DFT results

Be1 Ge1 N2 (space group Pmc2₁)
functional: HSE06
volume per atom: 9.1 Å3/atom

TiO₂ (titania) (space group C2/m)
functional: PBEsol
net spin moment: 0.00 μ_B/atom

Cu2 Li5 Ni1 Sn3(103) (space group I4̄m2)
functional: RPBE
remark: on the second side of (103), next to Li and Ni
E_ads(dissociated H₂, adjacent fragments, RPBE): -0.35 eV

Sc2MnAl3 (space group R-3m), (01-12) surface
functional: r2SCAN
E_surf: 1.63 J m-2

Ca1 Rh1 Si1 (space group Pnma)
functional: r2SCAN
enthalpy of formation: -0.85 eV per atom

two-layer pseudowollastonite (calcium metasilicate), (101̄) facet
functional: r2SCAN
remark: with the H2O split
adsorption energy of H₂O at a cation site: -1.26 eV
H₂O adsorption energy minus NH₃ adsorption energy on a metal/metalloid cation: -0.29 eV

C4 Cr4 La1 (space group I4/m), Va(C)× center, C-rich chemical potentials
functional: r2SCAN
energy of formation: 1.54 eV

O5 Pb2 Te1 (space group C2/c)
functional: r2SCAN+rVV10
elastic shear modulus: 37 GPa
modulus of elasticity: 97 GPa

Ru4 Sc4 Sr1 (space group P4/nmm)
functional: r2SCAN, for its lowest face
surface formation energy per unit area: 0.29 J m-2
Φ: 2.49 eV

Cd2 N3 Ti4 (space group P3̄m1)
functional: r2SCAN
net spin moment: 0.00 μ_B/atom

Li5 P3 Ti1(010) (space group Imm2), slab: large
functional: the study of adsorption in HSE06 (starting from r2SCAN's structures)
E_ads of CO (HSE06): -0.27 eV

N4 Ra1 Si2 Sr1 (space group P2₁/c)
functional: r2SCAN+rVV10
incompressibility: 106 GPa

Ag2PbZnS4 (space group I-4), (100) surface
functional: r2SCAN+rVV10
E_surf: 0.48 J m-2

MgB12C2 (space group Imma)
functional: HSE06
computed energy band gap: 2.94 eV

Co2 Ni1 Pt3 (space group Cmmm)
functional: r2SCAN
volume per atom: 13.3 Å3/atom

B4 Li1 (space group P2/m)
functional: r2SCAN
density: 1.83 g/cm^3
energy above the lowest-energy combination of other phases: 46 meV/atom
cohesion energy: 5.45 eV per atom
electronic DOS g(EF): 0.02 per eV per atom

Al2 Ni6 Zr3 (space group P6̄m2)
functional: r2SCAN
enthalpy of formation: -0.53 eV per atom

Ca1 Pb2 S3 (space group C2/m)
functional: HSE06 with spin-orbit coupling
minimum direct gap minus fundamental gap from HSE06 with spin-orbit coupling: 0.00 eV
SOC-induced band gap narrowing (HSE06): 0.47 eV

Pt3 V1 (space group Pm3̄m)
functional: r2SCAN
enthalpy of formation: -0.52 eV per atom
observed: Pt3 V1 (I4/mmm): formation enthalpy = -110 kJ/mol (direct synthesis calorimetry at 1473 K)

Ag2 O8 Te3 (space group P1̄)
functional: HSE06
computed lowest direct bandgap: 3.62 eV
computed energy gap including spin-orbit interaction: 3.48 eV

K6TaNb5O18 (space group Pm)
functional: r2SCAN
net spin moment: 0.00 μ_B/atom

As3 B4 O16 Sb1 (space group P4̄)
functional: r2SCAN
net spin moment: 0.00 μ_B/atom

Au1 C2 Ta3(0001) (space group P3̄m1)
functional: PBEsol
workfunction: 5.12 eV

Na4Ni7O16 (space group P-1)
functional: r2SCAN+U
volume per atom: 10.9 Å3/atom